Computed values

| Crystal | Symmetry | Theory | Remark | Result | experiment |
|---|---|---|---|---|---|
| hexagonal aluminum nitride (AlN) | P6_3/mmc, no. 194 | B3LYP | - | calculated minimum direct energy gap 4.300 eV | AlN (F-43m): smallest direct gap = 5.93 eV (film, spectroscopic ellipsometry) |
| orthorhombic cerium hafnium oxide (Ce2HfO6) | Immm, no. 71 | r2SCAN | doubtful: it includes the strain energy of another functional's geometry | ΔE relative to P-3m1 8.48 meV atom⁻¹ | - |